Simulation summary

Compound	Space group	System	Theory	Computed energy gap [eV]	experiment
PtSn₄(1 1 0) slab	Ccce, no. 68	8.5 Å slab	PBE	0.0	bulk PtSn4 (orthorhombic PtSn4 type, Ccce): band gap = 0 eV (metallic, no gap)